First-principles data

crystal & symmetry & system & theory & remark & result & observed \\
\hline
Pd$_2$Au$_2$Ag$_3$ (100) surface & C2/m, No. 12 & slab thickness = 8.8 Å & PBEsol & - & surface energy 1.59 J/m² & - \\
Sr$_2$ZnPAs & Cmc2$_1$, No. 36 & - & r2SCAN & - & mean electron effective mass 0.18 electron masses & - \\
Mo5Al3 & I4/mcm & (001) surface, 11.1 Å film & HSE06 & - & density of states within about 0.2 eV of the Fermi level 0.473 states/eV per atom & - \\
TaZnAl2 & P4/mmm & Mo substituting for Ta, 1 in 8 & LDA & - & density of states within about 0.4 eV of the Fermi level 0.477 states/eV per atom & - \\
Sn$_2$Ge$_4$SeTe$_5$ & P3m1, No. 156 & bismuth on the tin site (BiSn) (3-fold site), 1 of 6 replaced & PBEsol & - & calculated gap between filled and empty levels 0.000 eV & - \\
Pt$_6$Ni$_5$Al (100) surface & C2/m, No. 12 & slab thickness = 6.5 Å & HSE06 & - & calculated band gap 0.00 eV & - \\
TiPtSi & P6$_3$mc, No. 186 & - & HSE06 & - & density of states within about 0.4 eV of the Fermi level 0.252 states/eV per atom & - \\
Rb$_3$KC$_4$O$_4$ & Amm2, No. 38 & - & SevenNet-0 (machine-learned potential) & - & shear modulus (Hill average) 11.54 GPa; Young's modulus (Hill average) 28.86 GPa; highest zone-centre vibration of the computed cell 2306 cm⁻¹; Poisson's ratio (Hill average) 0.250; longitudinal speed of sound in a polycrystal 3.696 km/s; transverse speed of sound in a polycrystal 2.134 km/s & - \\
Zr$_4$TiNbN$_6$ & P3m1, No. 156 & - & r2SCAN & - & density of states within about 0.4 eV of the Fermi level 0.372 states/eV per atom & - \\
Ni$_6$Sn$_4$InBi & Amm2, No. 38 & - & r2SCAN & doubtful & energy of mixing from Ni3Sn2In and Ni3Sn2Bi in the Cmcm structure -2.961 meV/atom & - \\
Sr$_2$PtPd$_3$Ga$_4$ & P$\bar{4}$m2, No. 115 & neutral gallium vacancy (VGa) (site 3 of 3), relative to the pure elements, supercell of 30 atoms & PBEsol & - & formation energy 1.78 eV & - \\
Ta$_8$Rh & I4/mmm, No. 139 & - & r2SCAN & - & volume 17.4 Å³ per atom & - \\
ZrWN$_2$ & P$\bar{6}$m2, No. 187 & oxygen on the nitrogen site (ON) (next to 2 W and 3 Zr), 1 of 16 replaced & r2SCAN & - & substitution energy -1.22 eV & - \\
Ti2AgAl3 & R-3m & Si substituting for Al, 1 in 12 & rMS-RPBEl & doubtful & net spin moment of the cell 5.503 μB & - \\
In$_3$Te$_4$ & P$\bar{4}$3m, No. 215 & lead on the indium site (PbIn), 1 of 12 replaced & r2SCAN & - & mean distance from the doped site to its 4 nearest neighbours 3.151 Å; change in volume per atom 0.781 % & - \\
V$_2$TaMoS$_8$ & Imm2, No. 44 & - & optPBE-vdW & doubtful: it includes the strain energy of another functional's geometry & formation energy -1.05 eV per atom & - \\
Ba$_2$Cu$_2$O$_3$ (100) surface & C2/m, No. 12 & slab thickness = 12.9 Å & HSE06 & - & calculated band gap 3.19 eV & - \\
MnBi$_2$FeO$_6$ & R$\bar{3}$, No. 148 & - & PBEsol & - & volume 11.6 Å³ per atom & - \\
MgHfZrZn & P4mm, No. 99 & tungsten on the hafnium site (WHf), 1 of 8 replaced & optB88-vdW & doubtful: it includes the strain energy of another functional's geometry & substitution energy 1.11 eV & - \\
Sr2Bi2O4BrCl & Pm & - & r2SCAN & - & hole mass (harmonic mean over directions) 1.514 m_e & - \\
ZnAs$_2$ (zinc diarsenide) & P4$_3$2$_1$2, No. 96 & (001) surface, slab thickness = 9.7 Å & SCAN+rVV10 & - & calculated smallest direct gap 1.669 eV & bulk ZnAs2 (monoclinic, P21/c): band gap = 1.05 eV (exciton optical spectroscopy) \\
MgLaZnIn (110) surface & F$\bar{4}$3m, No. 216 & slab thickness = 10.2 Å & r2SCAN & - & surface energy 0.81 J/m² & - \\
ramsdellite TiO2 & Pnma & Zn substituting for Ti, 1 in 8 & TM & doubtful & calculated widest gap near the Fermi level 1.478 eV & undoped TiO2 (I41/amd): optical gap = 3.2 eV (the edge, not the first allowed direct transition, at room temperature, by optical absorption) \\
Sr$_2$MnS$_2$F$_2$ & P$\bar{4}$m2, No. 115 & neutral antisite manganese on the strontium sublattice (MnSr), relative to the pure elements, supercell of 28 atoms & PBEsol & - & formation energy 5.25 eV & - \\